At the G0W0 with the Wannier-Mott model (from r²SCAN) level, ordered Hg0.5Zn0.5S (R3m) (remark: with the binding by the Wannier-Mott model) shows a calculated optical bandgap at the G0W0/BSE level of 1.47 eV and an energy of the lowest-lying direct excitonic state at the G₀W₀+BSE level of 1.47 eV.
According to G0W0 with the Wannier-Mott model (from r²SCAN), perovskite CdHfO3 (remark: with the binding by the Wannier-Mott model) has a calculated optical bandgap at the G0W0/BSE level of 4.12 eV and an energy of the lowest-lying direct excitonic state at the G₀W₀+BSE level of 4.12 eV.
At the G0W0 with the Wannier-Mott model (from r²SCAN) level, AgAlGeSe4 (I-4) (remark: estimated for the indirect exciton, with the direct one at 2.74 eV, and with the binding by the Wannier-Mott model) shows a calculated optical bandgap at the G0W0/BSE level of 2.58 eV. In experiments on AgAlGeSe4 (phase not stated), the band gap is 2.02 eV.
At the G0W0 with the Bethe-Salpeter equation (from r²SCAN) level, Na8Al6Si6O25 (R3) shows a calculated optical bandgap at the G0W0/BSE level of 3.40 eV, an energy of the lowest-lying direct excitonic state at the G₀W₀+BSE level of 3.40 eV and a calculated electron–hole binding energy counted in the optical gap E_opt of 1.28 eV.
At the G0W0 with the Bethe-Salpeter equation (from r²SCAN) level, LiBC4N4 (P-43m) (remark: estimated for the indirect exciton, with the direct one at 7.06 eV) shows a calculated optical bandgap at the G0W0/BSE level of 6.94 eV.
At the G0W0 with the Bethe-Salpeter equation (from r²SCAN) level, P2Cl4 (P21/c) shows a calculated optical bandgap at the G0W0/BSE level of 3.03 eV, an energy of the lowest-lying direct excitonic state at the G₀W₀+BSE level of 3.03 eV and a calculated electron–hole binding energy counted in the optical gap E_opt of 0.98 eV.
At the G0W0 with the Bethe-Salpeter equation (from r²SCAN) level, the barium yttrium aluminum oxide Ba6Y2Al4O15 (P2/c) shows a calculated optical bandgap at the G0W0/BSE level of 5.72 eV, an energy of the lowest-lying direct excitonic state at the G₀W₀+BSE level of 5.72 eV and a calculated electron–hole binding energy counted in the optical gap E_opt of 0.62 eV.
At the G0W0 with the Bethe-Salpeter equation (from r²SCAN) level, BeAl2SiN4 (I-42m) shows a calculated optical bandgap at the G0W0/BSE level of 5.26 eV, an energy of the lowest-lying direct excitonic state at the G₀W₀+BSE level of 5.26 eV and a calculated electron–hole binding energy counted in the optical gap E_opt of 0.25 eV.
According to G0W0 with the Bethe-Salpeter equation (from r²SCAN), KLiSi2O5 (P21) has a calculated optical bandgap at the G0W0/BSE level of 7.15 eV, an energy of the lowest-lying direct excitonic state at the G₀W₀+BSE level of 7.25 eV and a calculated electron–hole binding energy counted in the optical gap E_opt of 1.18 eV.
According to G0W0 with the Bethe-Salpeter equation (from r²SCAN), Ca2V2O7 (P-1) has a calculated optical bandgap at the G0W0/BSE level of 3.29 eV, an energy of the lowest-lying direct excitonic state at the G₀W₀+BSE level of 3.33 eV and a calculated electron–hole binding energy counted in the optical gap E_opt of 2.04 eV. Experiment gives Ca2V2O7 (P-1) a band gap of 2.67 eV (powder, UV-visible absorption edge).
At the G0W0 with the Wannier-Mott model (from r²SCAN) level, Mg2GaSbN4 (Pmn21) (remark: with the binding by the Wannier-Mott model) shows a calculated optical bandgap at the G0W0/BSE level of 2.94 eV and an energy of the lowest-lying direct excitonic state at the G₀W₀+BSE level of 2.94 eV.
According to G0W0 with the Bethe-Salpeter equation (from r²SCAN), Li2CaSiO4 (I-42m) (remark: estimated for the indirect exciton, with the direct one at 8.26 eV) has a calculated optical bandgap at the G0W0/BSE level of 7.79 eV.